Calculated properties

Co3O4 in I41/amd, neutral Co vacancy (6-fold site), 28-atom cell, Co-rich by PW91 (remark: doubtful: it includes the strain energy of another functional's geometry) -> defect formation energy -0.92 eV
A15 GaMo3, neutral Ga on the Mo site (Ga_Mo), Ga-rich environment, 32 atoms per supercell by WC (remark: doubtful: it includes the strain energy of another functional's geometry) -> defect formation energy 1.10 eV
Janus PtSSe in P3m1 by PBE+D3(BJ) -> atomic volume 18.3 Å^3/atom
Ga2TeSe in P-3m1, sheet, 3 layers by PBE+D3(BJ) -> calculated minimum vertical band gap 0.762 eV [experimental value: GaTe0.5Se0.5 (alloy, monoclinic, C2/m): band gap 1.8 eV (nanostructure, photoluminescence)]
thenardite-type silver sulfate by DFT-PBE -> ΔHf -0.87 eV atom⁻¹ [experimental value: formation enthalpy -716 kJ/mol (298.15 K, evaluated thermochemical table)]
ordered PbS0.5Se0.5 in P3m1, (11-20) surface, 10.4 Å slab by DFT (LDA) -> E_vac − E_CBM 4.36 eV
WP in P-6m2, S substituting for P, 25% S by PW91 -> density of electronic states g(E) within roughly 0.4 eV on either side of the Fermi level 0.392 states/eV per atom
MoTiN2 in Pmm2, neutral Ti-site vacancy (V_Ti), pure-element reservoirs, 32-atom supercell by DFT (LDA) (remark: doubtful: it includes the strain energy of another functional's geometry) -> defect formation energy 5.95 eV
BiInC3N6 in R3c, Si dopant on a Bi site (Si_Bi), 1 in every 4 substituted by DFT-PBEsol (remark: doubtful) -> total spin moment per cell 0.124 μB, maximum spin magnetic moment on a single atom 0.023 μB
GeSiO4 in Cmmm, (100) surface, 6.1 Å film by HSE06@PBE -> calculated Eg 5.12 eV
Ga3PAs2 in Imm2, (010) surface, 17.8 Å slab by DFT-PBEsol -> E_vac − E_CBM 4.16 eV
CuAg in P3m1, (11-20) surface, 8.2 Å slab by DFT (LDA) (remark: doubtful: it includes the strain energy of another functional's geometry) -> surface energy σ 1.38 J/m2
Cd3MgSSe3 in R3m by SevenNet-l3i5 (machine-learned potential) -> incompressibility 47 GPa
Al4Ga2NP2As3 in Cm by GFN1-xTB (tight binding) -> energy relative to the composition-weighted average of Ga6NP2As3 and Al6NP2As3 in their Cm forms -29.21 meV atom⁻¹
Al2InGa3Sb6 in Cm, (010) surface, 19.7 Å film by DFT-r2SCAN -> valence band maximum below the vacuum level 4.81 eV
K2Ba3Sr3 in R3m, (11-20) surface, 3.5 Å film by SevenNet-l3i5 (machine-learned potential) -> surface energy σ 0.14 J/m2
ordered In0.4Al0.6P in Imm2 by DFT-PBEsol -> atomic volume 22.2 Å^3/atom
Zr6CN5 in P-3m1, neutral Zr-site vacancy (V_Zr) (site 3 of 3), pure-element reservoirs, 36-atom supercell by DFT-r2SCAN (remark: doubtful) -> defect formation energy 3.00 eV
ordered Ge1.5Si1.5N4 in P-6 by DFT-PBEsol -> lattice parameter along the a axis 7.835 Å, cell parameter along the c axis 2.995 Å
SnTi2MnO6 in R3, neutral Mn on the Sn site (Mn_Sn), pure-element reservoirs, 40-atom supercell by DFT-PBEsol -> defect formation energy -0.27 eV
rhombohedral Bi in R-3m, (0001) surface, 15.5 Å film by r2SCAN+D3(BJ) (remark: doubtful) -> density of electronic states g(E) within roughly 0.2 eV on either side of the Fermi level 0.092 states/eV per atom
MnPtSb in F-43m, (110) surface, 11.0 Å film by DFT-PBE -> mean nearest-neighbour distance 2.641 Å, slab thickness between the outermost nuclei 9.197 Å, closest atom–atom distance 2.536 Å
silver subfluoride (Ag2F) in P-3m1, Au substituting for Ag, 1 in 18 by DFT-r2SCAN -> lattice parameter along the a axis 2.996 Å, cell parameter along the c axis 5.743 Å, average distance from the impurity site to the 3 nearest atoms 2.726 Å, atomic volume change ΔΩ/Ω0 0.410 %
TiZrNiCoO6 in R3 by rigid-ion Morse (force field) -> atomic volume 11.2 Å^3/atom
PdPt3GeSi3 in Pm, Ga dopant on a Si site (Ga_Si) (next to 2 Ge, 1 Pd and 5 Pt), Ga doping level: 8.33% by rev-vdW-DF2 -> density of electronic states g(E) within roughly 0.4 eV on either side of the Fermi level 0.250 states/eV per atom
Cd2SSe in P3m1, (11-20) surface, 4.2 Å film by HSE06@PBE -> valence band maximum below the vacuum level 6.62 eV
Sn2GeSi in R3m, (11-20) surface, 6.4 Å film, hydrogen-capped by DFT-r2SCAN -> E_vac − E_CBM 3.53 eV
NbZrN2 in P-6m2, (11-20) surface, 6.1 Å slab by r2SCAN+rVV10 -> density of electronic states g(E) within roughly 0.2 eV on either side of the Fermi level 0.489 states/eV per atom
2H-WTe2 in P63/mmc, sheet, 2 layers by PBE+rVV10L -> valence band maximum below the vacuum level 4.69 eV
YTaO4 in I-4m2, (100) surface, 6.0 Å film by revPBE -> valence band maximum below the vacuum level 5.24 eV
W2MoS5Se in Cm, sheet, 2 layers by PBE+D3(BJ) (remark: doubtful) -> E_vac − E_CBM 4.18 eV
MnThSe3 in Cmcm by DFT-r2SCAN (remark: not the ground state) -> ΔHf -1.59 eV atom⁻¹